First-principles data

HSEsol gives orthorhombic Ti-Nb compound TiNb5(100) in Cmmm (9.2 Å thin film) a mean density of states in a window of roughly ±0.2 eV centred on EF of 1.045 states/eV per atom.

HSE gives orthorhombic Ti-Ru compound Ti2Ru(010) in Cmcm (19.8 Å thin film) a mean density of states in a window of roughly ±0.2 eV centred on EF of 0.706 states/eV per atom.

mBEEF gives hexagonal Mg-Pt-Ga compound MgPt2Ga in P63/mmc a mean density of states in a window of roughly ±0.2 eV centred on EF of 0.339 states/eV per atom.

GGA-PBEsol gives tetragonal YTi2S4I(101) in P4/mmm (4.1 Å thin film) a mean density of states in a window of roughly ±0.2 eV centred on EF of 0.852 states/eV per atom.

HSE gives rhombohedral La-Y-Al compound LaY4Al2(10-11) in R-3m (9.0 Å thin film) a mean density of states in a window of roughly ±0.2 eV centred on EF of 0.849 states/eV per atom.

r2SCAN+SOC gives the (11-20) surface plane of rhombohedral V2Ru3Ge2 (vanadium ruthenium germanide) in R3m (6.2 Å thin film) a mean density of states in a window of roughly ±0.2 eV centred on EF of 0.686 states/eV per atom.

HSE gives a (100)-oriented film of Zr-Au-Al compound ZrAu2Al2 (ca. 8 Å thick, outermost aluminum exchanged for indium) (remark: doubtful: the cells may differ in a second way, such as a distortion that only some of them made, so their differences needn't come from the stated change) a mean density of states in a window of roughly ±0.2 eV centred on EF of 0.422 states/eV per atom.

GGA-PBEsol predicts that the (010) surface of Ti3Ir2NiInAl2 in Amm2 (12.5 Å film) has a mean density of states in a window of roughly ±0.2 eV centred on EF of 0.815 states/eV per atom.

r2SCAN+SOC gives the (010) surface of NbRuP in Pnma (7.4 Å film) a mean density of states in a window of roughly ±0.2 eV centred on EF of 0.639 states/eV per atom.

vdW-DF2 predicts that monoclinic Au-Sn compound AuSn2 in C2/c has a mean density of states in a window of roughly ±0.2 eV centred on EF of 0.431 states/eV per atom.

GGA-PBEsol predicts that O'3-sodium nickel oxide in C2/m has a mean density of states in a window of roughly ±0.2 eV centred on EF of 0.251 states/eV per atom, an average Fermi velocity of 1.375 10⁵ m/s, a degree of spin polarisation around EF of 87.06 % and a max. atomic spin moment ms of 0.701 Bohr magnetons. Experimentally, it has an ordered moment of 1 μB (monoclinic Jahn-Teller distorted layered structure, powder, for Ni, neutron diffraction).

r²SCAN gives the (100) surface plane of tetragonal SrPd2GaSi (strontium palladium gallium silicide) in P4/nmm (8.6 Å thin film) (remark: doubtful) a mean density of states in a window of roughly ±0.2 eV centred on EF of 0.587 states/eV per atom.

optB86b-vdW gives the (10-10) surface plane of hexagonal Hf2Se (dihafnium selenide) in P63/mmc (11.8 Å thin film) a mean density of states in a window of roughly ±0.2 eV centred on EF of 0.753 states/eV per atom.

r2SCAN+D3(BJ)+SOC predicts that monoclinic Ti-Ta-Ru compound Ti4TaRu in C2/m has a mean density of states in a window of roughly ±0.2 eV centred on EF of 1.074 states/eV per atom.

r²SCAN predicts that the (10-10) surface of NbTi2C3 in P-3m1 (5.3 Å film) has a mean density of states in a window of roughly ±0.2 eV centred on EF of 0.284 states/eV per atom.

r²SCAN predicts that tetragonal Co-Pt-Ni compound Co4PtNi4(110) in I4/mmm (15.9 Å thin film) has a mean density of states in a window of roughly ±0.2 eV centred on EF of 0.871 states/eV per atom, a degree of spin polarisation around EF of -67.14 % and a max. atomic spin moment ms of 2.143 Bohr magnetons.

r²SCAN gives rhombohedral Cu-Al compound Cu3Al4(11-20) in R-3m (5.6 Å thin film) a mean density of states in a window of roughly ±0.2 eV centred on EF of 0.356 states/eV per atom.

BEEF-vdW gives a (010)-oriented film of Mg-Zn-Al compound Mg2Zn3Al2 (roughly 10 angstroms thick, using the ordered phase's crystallographic axes, outermost magnesium atoms replaced by mercury) a mean density of states in a window of roughly ±0.2 eV centred on EF of 0.385 states/eV per atom.

vdW-DF gives orthorhombic Co-Ga compound CoGa2(001) in Cmcm (12.1 Å thin film) a mean density of states in a window of roughly ±0.2 eV centred on EF of 0.557 states/eV per atom.

HSE gives hexagonal Cu-Sn compound Cu3Sn(11-20) in P63/mmc (8.2 Å thin film) a mean density of states in a window of roughly ±0.2 eV centred on EF of 0.319 states/eV per atom.

HSE predicts that the (0001) surface of NbIr3 in P63/mmc (8.9 Å film) has a mean density of states in a window of roughly ±0.2 eV centred on EF of 0.483 states/eV per atom.

GGA-PBEsol predicts that the (001) surface of ZrVGe in I4/mmm (21.6 Å film) has a mean density of states in a window of roughly ±0.2 eV centred on EF of 0.654 states/eV per atom.

r2SCAN+SOC gives tetragonal Ti-Pd compound TiPd4(001) in I4/m (7.7 Å thin film) a mean density of states in a window of roughly ±0.2 eV centred on EF of 0.704 states/eV per atom.

r2SCAN+D3(BJ) predicts that the (100) surface plane of tetragonal CaPdAgSi2 (calcium palladium silver silicide) in I-4m2 (6.3 Å thin film) (remark: doubtful) has a mean density of states in a window of roughly ±0.2 eV centred on EF of 0.595 states/eV per atom.

HSE gives gallium-III(001) in I4/mmm (11.2 Å thin film) (remark: doubtful) a mean density of states in a window of roughly ±0.2 eV centred on EF of 0.334 states/eV per atom.

r²SCAN gives L12 Pu3Ga(311) (6.7 Å thin film) (remark: not the ground state) a mean density of states in a window of roughly ±0.2 eV centred on EF of 1.485 states/eV per atom, a degree of spin polarisation around EF of 57.51 % and a max. atomic spin moment ms of 5.576 Bohr magnetons.

HSE gives orthorhombic Zr-Ag-Al compound ZrAgAl(010) in Cmcm (8.0 Å thin film) a mean density of states in a window of roughly ±0.2 eV centred on EF of 0.389 states/eV per atom.

HSE gives Sc4O in Cmce a mean density of states in a window of roughly ±0.2 eV centred on EF of 1.154 states/eV per atom.

rMS-RPBEl predicts that the (110) surface of V2AuS4 in Imm2 (15.3 Å film) has a mean density of states in a window of roughly ±0.2 eV centred on EF of 0.314 states/eV per atom.

optB86b-vdW predicts that the (100) surface plane of tetragonal CoAlGe (cobalt aluminum germanide) in P4/nmm (11.7 Å thin film) has a mean density of states in a window of roughly ±0.2 eV centred on EF of 0.554 states/eV per atom, a degree of spin polarisation around EF of 2.74 % and a max. atomic spin moment ms of 0.133 Bohr magnetons.

LDA predicts that a sheet of TaTe2 in R3m (2 layers) has a mean density of states in a window of roughly ±0.2 eV centred on EF of 0.948 states/eV per atom.

BEEF-vdW predicts that orthorhombic U-Pt compound UPt in Cmcm has a mean density of states in a window of roughly ±0.2 eV centred on EF of 2.102 states/eV per atom, an average Fermi velocity of 1.445 10⁵ m/s and a degree of spin polarisation around EF of 52.10 %.